Formula, Space group, Functional, Remark, Formation energy [eV/atom], measured
monoclinic Y4GaAlSb6, "Pm, no. 6", PBE, -, -0.56, -
tetragonal LaFe9Si4, "I4/mcm, no. 140", PBE, -, -0.39, -
rhombohedral Mg2SnGeO6, "R3, no. 146", PBE, -, -2.13, -
HgBeS2, P-6m2, PW91, doubtful: it includes the strain energy of another functional's geometry, -0.34, -
orthorhombic ZrNbSi2, "Pmmm, no. 47", LAK, doubtful: it includes the strain energy of another functional's geometry, -0.35, -
In5AlN6, P31m, WC, -, -0.37, -
orthorhombic FeCo2Ga, "Cmmm, no. 65", PBEsol, -, -0.19, "FeCo2Ga (Fm-3m): formation enthalpy -103 kJ/mol (give or take 0.027, at 298 K, by direct synthesis calorimetry)"
orthorhombic HfZrGe2O8, "C222, no. 21", SevenNet-0 (machine-learned potential), -, -2.46, -
tetragonal ordered Sc0.6Ga0.4N, "I4/mmm, no. 139", PBEsol, doubtful: it includes the strain energy of another functional's geometry, -1.31, -
rhombohedral CuZnO2, "R3m, no. 160", SevenNet-l3i5 (machine-learned potential), -, -0.87, -
trigonal ordered Sn0.25Ge0.75, "P3m1, no. 156", LDA, -, 0.06, -
SnGe3Te4, C2/m, r2SCAN, -, -0.06, -